First-principles data

We ran r2SCAN meta-GGA on the calcium lead fluoride CaPb<sub>3</sub>F<sub>8</sub> (space group #139) and found that its calculated density is 6.91 g/cm3 and its cohesive energy per atom is 4.43 eV/atom. We ran r2SCAN+rVV10 on PbGe<sub>2</sub>S<sub>3</sub> (space group #14) and found that its net magnetization is 0.00 μB/atom. When Bi3O2S2I (space group I4mm) is calculated with r2SCAN+rVV10, the calculated density is 7.72 g/cm3 and the cohesive energy per atom is 3.52 eV/atom. We ran PBEsol, quasi-harmonic to first order on Pr2MgAu5Hg2 (space group R-3m) and found that its average linear thermal expansion coefficient at 300 K (PBEsol) is 18.6 10⁻⁶/K, its average Grüneisen parameter at 300 K (PBEsol) is 2.71 and its PBEsol thermal pressure coefficient at 300 K is 5.16 MPa/K. We ran r2SCAN meta-GGA on inverse perovskite Dy<sub>3</sub>InN and found that its V/N is 22.0 Å³ per atom. Measurements on it find a volume of 21.92 Å³/atom (diffraction). When the sodium thallium antimonide Na<sub>3</sub>Tl<sub>5</sub>Sb (space group #193) is calculated with r2SCAN meta-GGA, the calculated density is 7.97 g/cm3, the decomposition energy ΔE<sub>d</sub> (compound minus competing phases) is 118 meV per atom, the cohesive energy per atom is 1.94 eV/atom and the Fermi-level density of states is 0.36 per eV per atom. When the titanium nickel hydride Ti<sub>2</sub>NiH<sub>2</sub> (space group #139) is calculated with r2SCAN meta-GGA, the calculated density is 5.39 g/cm3, the decomposition energy ΔE<sub>d</sub> (compound minus competing phases) is 61 meV per atom, the cohesive energy per atom is 4.16 eV/atom and the Fermi-level density of states is 0.58 per eV per atom. When K<sub>2</sub>Pb<sub>2</sub>Ge<sub>2</sub>O<sub>7</sub> (space group #147) is calculated with r2SCAN meta-GGA, the V/N is 17.6 Å³ per atom. When the calcium copper sulfide CaCu<sub>2</sub>S<sub>2</sub> (space group #164) is calculated with DD-r2SCANH with spin-orbit coupling, the bandgap difference (lowest direct − fundamental, DD-r2SCANH) is 0.00 eV. When GeSiAs<sub>2</sub>O<sub>7</sub> (space group #1) is calculated with HSE06 hybrid DFT, the theoretical band-gap energy is 5.47 eV. When CsAl<sub>2</sub>Ge<sub>3</sub>SiTe<sub>2</sub> (space group #38) is calculated with r2SCAN meta-GGA, the ΔH<sub>f</sub> is -0.34 eV/atom. When intermetallic Ca<sub>5</sub>Ga<sub>3</sub> (space group #140) is calculated with PBEsol, Reuss's bound at 300 K, the Reuss lower bound on the bulk modulus at T = 300 K from GGA-PBEsol is 30.8 GPa. We ran G0W0 from r2SCAN, before the exciton on the cesium copper cadmium selenide CsCuCd<sub>2</sub>Se<sub>3</sub> (space group #40) and found that its theoretical fundamental gap from G0W0 without electron–hole interaction is 0.35 eV. When gallium(III) phosphate (space group #20) is calculated with r2SCAN+rVV10, the V/N is 13.2 Å³ per atom. In experiments on it, the volume is 13.89 Å³/atom (diffraction). When the barium bismuth gold oxide BaBiAuO<sub>2</sub> (space group #63) is calculated with r2SCAN meta-GGA, the ΔH<sub>f</sub> is -1.51 eV/atom. When CaMgIn6 (space group Fm-3m) is calculated with r2SCAN, from the optical spectrum, the plasma frequency ω<sub>p</sub> of the free electrons is 7.62 eV.